DFT results

Q: What does r²SCAN+SOC give for ScPTe in P4/nmm, No. 129 (at the lattice parameters of ScAsTe)?
A: The calculated electronic band gap is 0.0 eV.

Q: What does DFT-LDA give for NbS2 in R-3m (+2.4% biaxial strain in the (0001) plane, other dimensions held)?
A: The N(E) within ~0.2 eV of E<sub>F</sub> is 0.651 states/eV per atom, the avg. Fermi velocity v<sub>F</sub> is 4.160 10⁵ m/s, the E(ε) − E(0) is 12.74 meV/atom and the avg. in-plane stress (+ = tension) is 4.436 GPa.

Q: What does r²SCAN+D3(BJ) give for CH4Bi2O in P-421m (at 3 GPa)?
A: The V/N is 18 Å³/atom.

Task: estimate the LAK result for Si2SnGe in C2/m (remark: doubtful: it includes the strain energy of another functional's geometry).
Answer: enthalpy of formation 0.8 eV per atom

Task: estimate the GFN1-xTB (tight binding) result for Bi<sub>3</sub>Se<sub>4</sub> in R-3m, No. 166 (-1% uniaxial strain parallel to [0001]) (remark: doubtful: it relaxed to a cell whose proportions differ from the given one's by over 8%).
Answer: V/N 26 Å³/atom
When unstrained Bi3Se4 (R-3m) is measured, the volume is 29.67 Å³/atom (diffraction).

Task: estimate the r2SCAN meta-GGA result for MgGe<sub>2</sub>O<sub>5</sub> in Cmcm, No. 63.
Answer: m<sub>e</sub>* 0.32 m_e

Q: What does DFT-LDA give for AgAl4 in R-3m (-3.6% uniaxial strain along [1-100], other dimensions held)?
A: The calculated electronic band gap is 0.0 eV.

Task: estimate the DFT (PBEsol) result for RhPtMnHf in F-43m, No. 216.
Answer: lowest optical-branch frequency at the BZ center (negative for an imaginary mode) 102.4 cm⁻¹